1. tantalum disilicide in I4/mmm: PET-MAD-S 1.6 (machine-learned potential) mean atomic volume 14.3 Å3/atom [measured: TaSi2 (P6422): volume = 14.47 Å³/atom (diffraction)]